With vdW-DF2, we obtain for Pb7SSe5Te [R3m, rhombohedral] (remark: doubtful: it includes the strain energy of another functional's geometry) a heat of formation of -0.61 eV atom⁻¹. Calculations on HI2La [R3m, rhombohedral] with rVV10 yield a heat of formation of -1.58 eV atom⁻¹. With PET-OMat-S (machine-learned potential), we obtain for Fe8Mo [I4/mmm, tetragonal] a heat of formation of 0.11 eV atom⁻¹. Calculations on Pb4SnSTe4 [R-3m] with PET-OMAD-S (machine-learned potential) yield a heat of formation of -0.38 eV atom⁻¹. Calculations on NaHg [Cmcm] with LDA (remark: doubtful: it includes the strain energy of another functional's geometry) yield a heat of formation of -0.27 eV atom⁻¹. In experiments on it, the formation enthalpy is -47.3 kJ/mol (powder, 291 K, calorimetry). With HSE, we obtain for Cd5Hg2Se2Te5 [R3m] (remark: doubtful: it includes the strain energy of another functional's geometry) a heat of formation of -0.52 eV atom⁻¹. With r²SCAN+D4, we obtain for Hg4MgS5 [P3m1, trigonal] (P3m1 order with 20% unlike pairs) (remark: doubtful: it includes the strain energy of another functional's geometry) a heat of formation of -0.52 eV atom⁻¹. With HSE, we obtain for CdIn2O4 [P-42m, tetragonal] a heat of formation of -1.26 eV atom⁻¹. Calculations on Cr6SiSn [P-3, trigonal] with GGA-PBEsol yield a heat of formation of -0.08 eV atom⁻¹. Calculations on Al3AsInSb3 [Pmm2, orthorhombic] with PET-MAD-S 1.6 (machine-learned potential) yield a heat of formation of -0.30 eV atom⁻¹. With BLYP, we obtain for IrO4Pb2 [I4/mmm, tetragonal] (remark: doubtful: it includes the strain energy of another functional's geometry) a heat of formation of -0.85 eV atom⁻¹. Calculations on Mg2SrZn2 [I4/mmm, tetragonal] with r²SCAN yield a heat of formation of -0.18 eV atom⁻¹. With GGA-PBEsol, we obtain for AlIr6Ti5 [Immm, orthorhombic] a heat of formation of -0.90 eV atom⁻¹. Calculations on Tl2FeFCl3 [Immm] with HSE (remark: not the ground state) yield a heat of formation of -1.46 eV atom⁻¹. Calculations on AuSn [R-3m, rhombohedral] with PET-MAD-S 1.6 (machine-learned potential) yield a heat of formation of -0.05 eV atom⁻¹. In the lab, AuSn (NiAs type, P63/mmc) shows a formation enthalpy of -30.1 kJ/mol (298 K). Calculations on CsCl-type PuSe with GGA-PBEsol yield a heat of formation of -1.54 eV atom⁻¹. With rSCAN, we obtain for Ba2N2Zn [I4/mmm, tetragonal] (remark: doubtful: it includes the strain energy of another functional's geometry) a heat of formation of -0.63 eV atom⁻¹. Calculations on AgCo3NbNi [Cc, monoclinic] with MACE-MPA-0 (machine-learned potential) yield a heat of formation of -0.02 eV atom⁻¹. With GGA-PBEsol, we obtain for Sn3Si7 [Cm] a heat of formation of 0.11 eV atom⁻¹. Calculations on BaCaPd2Si2 [P4mm] with OFR2 yield a heat of formation of -0.64 eV atom⁻¹. With MACE-MPA-0+D3(BJ) (machine-learned potential), we obtain for Cu2O2SSb2Se [P4mm, tetragonal] a heat of formation of -0.74 eV atom⁻¹. With GGA-PBEsol, we obtain for CdGa2HfO6 [P-6m2, hexagonal] a heat of formation of -1.77 eV atom⁻¹. Calculations on GeO6Si2 [C222, orthorhombic] with GGA-PBEsol yield a heat of formation of -2.46 eV atom⁻¹. Calculations on C3Zr2 [Cmcm, orthorhombic] with optB86b-vdW (remark: doubtful: it includes the strain energy of another functional's geometry) yield a heat of formation of -0.18 eV atom⁻¹. Calculations on C5Ti2WZr2 [R-3m, rhombohedral] (R-3m order with 25% unlike pairs) with PET-MAD-S 1.6 (machine-learned potential) yield a heat of formation of -0.81 eV atom⁻¹. Calculations on AsLu8P3Sb4 [I4/mmm, tetragonal] with PET-OMat-S (machine-learned potential) yield a heat of formation of -1.17 eV atom⁻¹. With r²SCAN-L, we obtain for AlPt [R-3m, rhombohedral] (remark: doubtful: it includes the strain energy of another functional's geometry) a heat of formation of -0.81 eV atom⁻¹. When AlPt (P213) is measured, the formation enthalpy is -199.9 kJ/mol, or -1.036 eV/atom (quoted from the de Boer and Pretorius compilations). With MACE-MPA-0 (machine-learned potential), we obtain for In3Mn2Pt [P4/mmm, tetragonal] a heat of formation of 0.00 eV atom⁻¹. Calculations on C3ScTl3 [P6_3/mmc, hexagonal] with PET-OMat-S (machine-learned potential) yield a heat of formation of 1.05 eV atom⁻¹. With r²SCAN+rVV10, we obtain for Co2NiIr2Al5 [P1] (P1 order) (remark: doubtful: it includes the strain energy of another functional's geometry) a heat of formation of -0.74 eV atom⁻¹. With HSE, we obtain for FeO4Pt [Imm2, orthorhombic] a heat of formation of -0.81 eV atom⁻¹. Calculations on Al5Ni2Pt [Imm2, orthorhombic] with r²SCAN yield a heat of formation of -0.52 eV atom⁻¹.